DFT results

DFT-PBEsol predicts that blue gold (In₂Au) (+0.5% biaxial strain in the (110) plane) has a mean atomic volume of 23.4 Å³/atom. Measurements on unstrained In2Au (Fm-3m) find a volume of 22.91 Å³/atom (diffraction).

PET-OMAD-S (machine-learned potential) predicts that rhombohedral ordered CaS₀.₅Te₀.₅ (R3̄m) has a mean atomic volume of 26.4 Å³/atom.

DFT-PBEsol gives tetragonal Ag₂SrBaTe₂F₂ (P4mm) a mean atomic volume of 22.8 Å³/atom.

DFT (LDA) gives Li2SnF6 (P-31m) a mean atomic volume of 10.2 Å³/atom.

DFT-r2SCAN gives B4 MgSe (-0.75% biaxial strain in the (11-20) plane) a mean atomic volume of 26.1 Å³/atom.

DFT-HSE06 predicts that orthorhombic AgHf (Pmma) has a mean atomic volume of 19.6 Å³/atom.

PET-OMAD-S (machine-learned potential) predicts that hexagonal InZn (P6₃/mmc) has a mean atomic volume of 20.8 Å³/atom.

AM05 predicts that rhombohedral AlAuSe₂ (R3̄m) has a mean atomic volume of 23.1 Å³/atom.

DFT-PBEsol gives tetragonal SnLa₂Se (P4/mmm) a mean atomic volume of 30.8 Å³/atom.

DFT-r2SCAN gives CsRbGeBr4 (I4mm) a mean atomic volume of 38.0 Å³/atom.

optB88-vdW predicts that orthorhombic TaNb₂HfC₄ (Pmm2) has a mean atomic volume of 11.7 Å³/atom.

DFT-HSE06 gives tetragonal PbAg₂SrS₄ (I4̄2m) a mean atomic volume of 23.8 Å³/atom.

optPBE-vdW predicts that orthorhombic AlIn₄PAs₄ (Imm2) has a mean atomic volume of 28.0 Å³/atom.

PET-MAD-S 1.6+D3(BJ) (machine-learned potential) gives monoclinic Sr₃Ra₃S₅O (Cm) a mean atomic volume of 29.3 Å³/atom.

DFT-HSE06 predicts that hexagonal SnMo₂C (P6̄m2) has a mean atomic volume of 14.2 Å³/atom.

PET-MAD-S 1.6 (machine-learned potential) predicts that orthorhombic ZnHg₄S₄Te (Imm2) has a mean atomic volume of 26.3 Å³/atom.

DFT-PBEsol gives tetragonal AuTa (P4/nmm) a mean atomic volume of 17.2 Å³/atom.

DFT-r2SCAN gives SrAl2O4 (Pnma) (at 5 GPa) a mean atomic volume of 9.9 Å³/atom. Experiment gives SrAl2O4 (P21) at ambient pressure a volume of 13.71 Å³/atom (diffraction).

DFT-HSE06 predicts that tetragonal InPt₅P (P4/mmm) has a mean atomic volume of 15.6 Å³/atom.

MACE-MPA-0 (machine-learned potential) gives orthorhombic CuIr₂Y₂ (Immm) (-1.5% uniaxial strain along [010]) a mean atomic volume of 19.9 Å³/atom.

DFT-PBEsol predicts that monoclinic Pb₇S₂Se₂Te₃ (C2/m) has a mean atomic volume of 29.7 Å³/atom.

DFT-r2SCAN predicts that Sr3GeO5 (P-43m) has a mean atomic volume of 16.6 Å³/atom.

DFT-r2SCAN gives rhombohedral In₇P₆Sb (R3m) a mean atomic volume of 27.0 Å³/atom.

DFT-HSE06 predicts that Ag3Zn (I4/mmm) has a mean atomic volume of 16.9 Å³/atom.